PBEsol predicts that orthorhombic Mo3Ga2B2 (Immm) has a density of states within about 0.4 eV of the Fermi energy of 0.690 states/eV per atom.
PBEsol gives tetragonal UBi2 (P4/nmm) (remark: not the ground state) a density of states within about 0.4 eV of the Fermi energy of 2.361 states/eV per atom, a near-E_F spin polarization of 78.13 % and a largest single-site spin moment (m_max) of 1.970 μ_B. As measured, it has an ordered moment of 2.1 μB (for U).